| Crystal | Symmetry | Case | experiment | Theory | Remark | Result |
|---|---|---|---|---|---|---|
| Nb4CrN5 | R-3m | - | - | PET-OMat-S (machine-learned potential) | without LO-TO splitting | ω_max(Γ) 573 cm^-1 |
| ScGe2SbSe5 | P3m1, No. 156 | - | - | LDA | doubtful | me* 0.54 m₀ |
| AuNa2P | Cmcm, No. 63 | uniaxial strain ε = -0.5% along [001] | - | PBE | - | calculated electronic band gap 0.3 eV |
| Sn2PtS4Se2 | P3m1 | at 2 GPa | - | PET-OMAD-S+D3(BJ) (machine-learned potential) | - | volume per atom 19 A^3/atom |
| VHf2N3 | P-3m1, No. 164 | - | - | WC | doubtful | volume per atom 11 A^3/atom |
| Sn2MgCaLi4 | R-3m, No. 166 | - | - | vdW-DF-cx | - | volume per atom 20 A^3/atom |
| Ti2Hf2C3N | R-3m, No. 166 | - | - | PBE | - | average DOS within approximately ±0.2 eV of the Fermi level 0.149 states/eV per atom |
| Cd7ZnS8 | P3m1 | +1.6% biaxial strain in the (11-20) plane, other dimensions held | - | PBEsol | - | hole effective mass mh* harmonically averaged over directions 0.331 m₀; direction-averaged in-plane stress σip (positive for tension) 2.143 GPa |
| CO2 | C2/c | - | CO2 (Pa-3): volume 14.82 Å³/atom (150 K, diffraction) | CHGNet 0.3.0+D3(BJ) (machine-learned potential) | - | volume per atom 8 A^3/atom |
| KO3Br | R3m, No. 160 | - | - | GLLB-SC | - | me* 0.92 m₀ |
| InBN2 | P-6m2, No. 187 | - | - | PET-OMAD-S (machine-learned potential) | - | lowest zone-centre optic mode frequency (negative when imaginary) -689.5 cm^-1 |
| FeNaO2 | R-3m, No. 166 | AFM, alternating (10-11) planes | - | rev-vdW-DF2 | doubtful: so small a gap may close between the k-points | calculated electronic band gap 0.0 eV |
| W2LiO4 | Fd-3m, No. 227 | - | - | r2SCAN | - | average DOS within approximately ±0.4 eV of the Fermi level 0.381 states/eV per atom |
| Al7Ni | Cmmm, No. 65 | uniaxial strain ε = -2% along [100] | - | EAM (force field) | - | volume per atom 15 A^3/atom |
| ordered Mg0.625Cd0.375S | P-4, No. 81 | +1% strain along [100], no Poisson relaxation | - | WC | - | energy relative to the unstrained structure 0.520 meV atom⁻¹; uniaxial stress (+ tensile, − compressive) 0.692 GPa |
| Sr2AuMnGe2 | Pnma | - | - | PBE | - | volume per atom 23 A^3/atom |
| Sn2AlCuO6 | R3, No. 146 | - | - | MACE-MPA-0 (machine-learned potential) | - | elastic stiffness coefficient c44 54.45 GPa; Poisson's ratio (Voigt–Reuss–Hill average) 0.327; longitudinal sound velocity vl (polycrystalline) 6.362 km s⁻¹; S-wave velocity of the polycrystalline material 3.226 km s⁻¹; Debye temperature ΘD from the average sound velocity 479.6 K |
| GeBiGaS4 | I-4m2, No. 119 | - | - | WC | - | volume per atom 22 A^3/atom |
| Ag2Li7N3 | R-3m, No. 166 | +1.8% [1-100]/[0001] shear strain | - | PBE | - | energy relative to the unstrained structure 0.275 meV atom⁻¹; shear component of the stress tensor 0.410 GPa |
| WZrC | P3m1, No. 156 | biaxial ε∥ = -0.75%, (11-20) plane | - | PBE | - | average DOS within approximately ±0.2 eV of the Fermi level 0.538 states/eV per atom; avg. Fermi velocity vF 2.123 10⁵ m/s; energy relative to the unstrained structure 2.387 meV atom⁻¹; direction-averaged in-plane stress σip (positive for tension) -3.213 GPa |
| MoW6Ta | P2/m, No. 10 | biaxial ε∥ = +1%, (001) plane | - | PBEsol | - | average DOS within approximately ±0.2 eV of the Fermi level 0.423 states/eV per atom; energy relative to the unstrained structure 4.664 meV atom⁻¹; direction-averaged in-plane stress σip (positive for tension) 4.965 GPa |
| SnGeSi2N4 | I-4, No. 82 | - | - | vdW-DF | - | heat of formation -0.3 eV atom⁻¹ |
| spinel MnSc2S4 | - | uniaxial strain ε = -1.6% along [001] | unstrained MnSc2S4 (spinel, Fd-3m): density 3.03 g/cm³ | PBE | - | calculated density 3.057 g/cc; average nearest-neighbor distance 2.452 Å; smallest first-neighbour distance of scandium 2.577 Å; maximum first-shell bond length around scandium 2.591 Å; avg. transverse strain εT 0.588 % |
| MnSc2Se4 | Fd-3m, No. 227 | uniaxial strain ε = -3% along [001] | unstrained MnSc2Se4 (Fd-3m): ordered moment 3.57 μB (for Mn, 1.25 K, neutron powder diffraction) | PBEsol | - | maximum local spin moment 4.043 μB; energy relative to the unstrained structure 2.379 meV atom⁻¹; uniaxial stress (+ tensile, − compressive) -1.007 GPa |
| ordered In0.5Ga0.5As | P4/mmm, No. 123 | - | - | r2SCAN | - | volume per atom 22 A^3/atom |
| Ni3Li3TeO8 | R-3m, No. 166 | biaxial ε∥ = -0.8%, (0001) plane | - | PBEsol | - | volume per atom 10 A^3/atom |
| ordered Pt2Ge1.5Si1.5 | P-6m2, No. 187 | uniaxial strain ε = +1% along [11-20] | - | r2SCAN | - | volume per atom 17 A^3/atom |
| 15R-SiC | - | biaxial ε∥ = +1%, (0001) plane | unstrained SiC (P3m1): volume 10.34 Å³/atom (diffraction) | MEAM (force field) | - | volume per atom 11 A^3/atom |
| Pt2ZrY | Amm2, No. 38 | - | - | PBEsol | - | average DOS within approximately ±0.2 eV of the Fermi level 0.683 states/eV per atom; avg. Fermi velocity vF 3.801 10⁵ m/s |
| β-Mg3As2 | P-3m1 | +1% biaxial strain in the (10-10) plane | - | PBE+D3(BJ) | - | hole effective mass mh* harmonically averaged over directions 0.152 m₀; energy relative to the unstrained structure 1.248 meV atom⁻¹; direction-averaged in-plane stress σip (positive for tension) 0.951 GPa |
| ZnCu | Pm-3m, No. 221 | constrained to the AgZn lattice | unstrained ZnCu (Pm-3m): band gap 0 eV (metallic, no gap) | r2SCAN | - | calculated electronic band gap 0.0 eV |
| ordered ZnS0.5Se0.5 | P3m1, No. 156 | uniaxial strain ε = -0.5% along [0001] | - | HSE06@PBE | - | calculated direct band gap 2.526 eV |